DFT results

At the PET-OMat-S (machine-learned potential) level, Cu3IrCd8 (space group Pm-3m) (on the lattice of Cu3IrIn8) shows a bulk modulus K of 58 GPa. At the DFT-PBEsol level, Pt₂PdCo₃ (space group P3m1) shows a transverse wave speed c_T in a polycrystalline solid of 2.736 km/s and an elastic Debye temperature θ_D of 387.4 K. At the DFT (r2SCAN) level, Cr₂FeN (space group P6₃/mmc) shows an electronic DOS in a window of about ±0.2 eV centered on the Fermi energy of 0.937 states/eV per atom, a modulus of rigidity (Hill average) of 133.6 GPa, a VRH-averaged elastic modulus E of 348.8 GPa, an elastic tensor component C11 of 500.2 GPa, an elastic tensor component C12 of 160.8 GPa and an elastic tensor component C13 of 201.5 GPa. According to SevenNet-0 (machine-learned potential), Ti₂MnCoSb₂ (space group R3m) has a bulk modulus K of 118 GPa. According to MACE-MPA-0+D3(BJ) (machine-learned potential), TlGaSSe (space group P6₃mc) has a bulk modulus K of 29 GPa. At the HSE06+D3 level, Mg2CdSn3O6 (space group Cm) (+2.25% shear strain between [100] and [010]) shows a calculated smallest direct gap of 2.634 eV, a strain energy of 0.158 meV atom⁻¹ and a tangential stress of 0.221 GPa. According to DFT (LDA), C8H9N3O2S2 (space group P-1) (remark: doubtful: it includes the strain energy of another functional's geometry) has a formation energy of -0.3 eV per atom. At the SevenNet-l3i5 (machine-learned potential) level, Ag₂Cu₅ (space group C2/c) shows a mean atomic volume of 14 Å³/atom. At the DFT (r2SCAN) level, NiAs-type TiSe (space group P63/mmc) (at 3 GPa) shows a unit-cell edge length a of 3.391 Å, a c of 6.720 Å, a ρ_calc of 6.293 g/cm3, an average nearest-neighbor distance of 2.580 Å and a ⟨d_NN⟩ (Se site, 6-fold coordination) of 2.580 Å. As measured, TiSe (NiAs type, P63/mmc) at ambient pressure has a = 3.572, c = 6.205 Å. According to DFT (LDA), HfO₂ (space group Pmn2₁) (remark: doubtful) has a hole eff. mass (directional harmonic avg.) of 3.290 mₑ. At the r²SCAN+rVV10 level, C₃₀H₁₈ (space group P2₁/c) (at p = 6 GPa) shows a CBM effective mass of 1.34 mₑ. According to GW (G0W0@HSE06), CdZn₃GeO₆ (space group R3m) (using the CdZn₃SnO₆ cell parameters) has a calculated smallest direct gap of 1.486 eV. According to revTPSS, CaAu₅Pb₂ (space group Immm) (remark: doubtful: it includes the strain energy of another functional's geometry) has a formation energy of -0.2 eV per atom. At the DFT-PBEsol level, InGa4NAs4 (space group R3m) shows a formation energy of -0.2 eV per atom. According to hybrid DFT (HSE06), MgPd5Cd2 (space group I4/mmm) has a calculated band gap of 0.0 eV. At the hybrid DFT (HSE06) level, ordered In₀.₂Ga₀.₂Al₀.₆Sb (space group Cm) shows a calculated smallest direct gap of 1.363 eV. According to PBEsol+SOC, FeIr2Co (space group Pmmn) (+2% biaxial strain in the (001) plane) has an electronic DOS in a window of about ±0.2 eV centered on the Fermi energy of 1.257 states/eV per atom, a highest spin moment of any atom of 2.073 Bohr magnetons and a maximum on-site orbital magnetic moment (absolute value) of 0.097 Bohr magnetons. According to HSE06+D3, PSe₂ (space group C2) has a mean atomic volume of 28 Å³/atom. According to DFT-PBEsol, PbGe₇ (space group P4̄m2) has a formation energy of 0.1 eV per atom. According to SOGGA, Co₂MnGa (space group Pm3̄m) (remark: doubtful: it includes the strain energy of another functional's geometry) has a formation energy of -0.2 eV per atom. In the lab, Co2MnGa (Fm-3m) shows a formation enthalpy of -120 kJ/mol (powder, 298 K, high-temperature direct synthesis calorimetry). According to hybrid DFT (HSE06), PbGe₄ (space group R3̄m) (using the SnGe₄ cell parameters) has a calculated band gap of 0.0 eV. At the SevenNet-0 (machine-learned potential) level, Cs₂BaCd₂Se₄ (space group C2/m) shows a mean atomic volume of 37 Å³/atom. According to DFT-PBEsol, ordered In₀.₈₇₅Al₀.₁₂₅As (space group Pmmm) has a formation energy of -0.1 eV per atom. At the DD-r²SCANH level, K₄Au₂PBi (space group Amm2) (-2% uniaxial strain parallel to [100]) shows a calculated band gap of 1.8 eV. At the MACE-MPA-0 (machine-learned potential) level, MgMn2HfO6 (space group R3) shows an elastic tensor component C44 of 49.31 GPa, a Voigt-Reuss-Hill Poisson ratio ν_VRH of 0.327, a polycrystalline longitudinal sound velocity of 6.093 km/s, a transverse wave speed c_T in a polycrystalline solid of 3.091 km/s and an elastic Debye temperature θ_D of 459.5 K. At the Tersoff (force field) level, CSi₅ (space group R32) (-1% equibiaxial strain in (0001)) shows a strain energy of 2.991 meV atom⁻¹ and an average in-plane stress (tensile positive) of -3.064 GPa. According to hybrid DFT (HSE06), SrCaPt6Ga4 (space group P6/mmm) has a calculated band gap of 0.0 eV. At the DFT (r2SCAN) level, In₂AlPAs₂ (space group Pm) (+1% uniaxial strain parallel to [001]) shows a mean atomic volume of 26 Å³/atom. According to MGGAC, Zn₄NiCuGa₂ (space group P4/mmm) has an electronic DOS in a window of about ±0.2 eV centered on the Fermi energy of 0.315 states/eV per atom. According to hybrid DFT (HSE06), CsKTeF₆ (space group P312) (+1.2% shear deformation between [0001] and [112̄0]) has a calculated band gap of 5.4 eV. At the DFT-PBEsol level, Bi₂O₂Se (space group I4/mmm) (-1.5% uniaxial strain parallel to [100]) shows a hole eff. mass (directional harmonic avg.) of 0.457 mₑ, a strain energy of 1.576 meV atom⁻¹ and an axial stress under uniaxial loading (tensile positive) of -1.839 GPa. When unstrained Bi2O2Se (I4/mmm) is measured, the hole mass is 0.3 m_e (single crystal, transverse, ARPES). At the hybrid DFT (HSE06) level, Fe₇GaAl₄ (space group P3̄m1) shows a formation energy of -0.1 eV per atom.